Experiment gives K2SeBr6 (Fm-3m) a volume of 30.91 Å³/atom (diffraction). Within DFT-PBE, potassium hexabromoselenate (K₂SeBr₆) in Fm3̄m, No. 225 is found to have an average volume per atom of 34.2 Å³/atom.
Experiment gives unstrained Sb2Te3 (R-3m) a volume of 31.24 Å³/atom (diffraction). antimony(III) telluride (Sb₂Te₃) in R3̄m, No. 166 (-1.5% isotropic strain within the (0001) plane) was studied in PBE+D3(BJ), where its average volume per atom equals 31.0 Å³/atom.
Within PBE+D3(BJ), Al4P2AsSb in Pmm2 is found to have a formation enthalpy of -0.38 eV atom⁻¹.
Experimentally, WSe2 (P63/mmc) has a volume of 20.26 Å³/atom (diffraction). 2H-WSe2 in P63/mmc was studied in GFN1-xTB (tight binding), where its average volume per atom equals 18.9 Å³/atom.